SnWO5 (I4mm) was studied in DFT-LDA, where its theoretical density equals 4.944 g/cm^3, its mean nearest-neighbour distance equals 1.851 Å, its a equals 5.269 Å, its c-axis length equals 9.255 Å and its average of the 5 shortest interatomic distances from the Sn site equals 1.973 Å. Within SevenNet-0 (machine-learned potential), Fe1 Ge1 Mn2 (Ama2, no. 40) (under uniaxial strain of -3% in the [001] direction) is found to have a volume of 11.7 Å^3/atom. Ba1 H3 In1 (Pm-3m, no. 221) (fixed LiBaH3 cell) was studied in DFT-LDA, where its DOS near E_F (about ±0.2 eV) equals 0.413 states/eV per atom. Within PBE+D3, InGa2AlSb4 (R3m) (+1% biaxial strain in the (11-20) plane) is found to have an E(ε) − E(0) of 1.936 meV per atom and a ⟨σ_∥⟩ (tension positive) of 0.958 GPa. Nb3AlC2 (P63/mmc) was studied in DFT (PBEsol), where its volume equals 13.2 Å^3/atom. Within DFT (PBEsol), LiInCl4 (R-3m) (at 2 GPa) (remark: without LO-TO splitting) is found to have a highest phonon wavenumber at q = 0 (without LO–TO splitting) of 345 cm⁻¹. Within DFT (PBE), a two-dimensional crystal of Bi5 Sb1 Se9 is found to have a mean nearest-neighbour distance of 2.885 Å, a thickness d from the bottommost to the topmost atom of 7.013 Å, an a of 7.220 Å and a mean first-shell distance ⟨R⟩ for the Se site of 2.982 Å. Within PW91, cubic ZrN is found to have a DOS near E_F (about ±0.2 eV) of 0.330 states/eV per atom, a Fermi-surface average of v_F of 10.31 10⁵ m/s, an isotropic shear modulus μ (Hill approximation) of 149.9 GPa, an E_Hill of 375.6 GPa, an elastic constant C11 of 528.5 GPa and an elastic constant C12 of 114.9 GPa. Experiment gives it a shear modulus of 160 GPa, a Young's modulus of 500 GPa (cubic), a C11 of 471 GPa (rock salt) and a C12 of 88 GPa (295 K, neutron scattering). Within RPBE, Bi2 O2 Se1 (I4/mmm, no. 139) ((110)-plane biaxial strain: +1.6%, cell clamped out of plane) is found to have an E(ε) − E(0) of 4.807 meV per atom and a ⟨σ_∥⟩ (tension positive) of 2.252 GPa. Ba2 O6 Ti1 Zr1 (Pmm2, no. 25) (initial symmetry Pmm2) was studied in r2SCAN meta-GGA (remark: doubtful: it includes the strain energy of another functional's geometry), where its ΔE_f equals -3.51 eV/atom. FeB-type HfSi (under uniaxial strain of -1% in the [100] direction) was studied in r2SCAN meta-GGA, where its DOS near E_F (about ±0.2 eV) equals 0.207 states/eV per atom, its E(ε) − E(0) equals 1.088 meV per atom and its uniaxial tensile stress (negative in compression) equals -1.988 GPa. InGa2Al2As5 (Cm) was studied in DFT (PBEsol), where its CBM effective mass equals 0.04 m_0.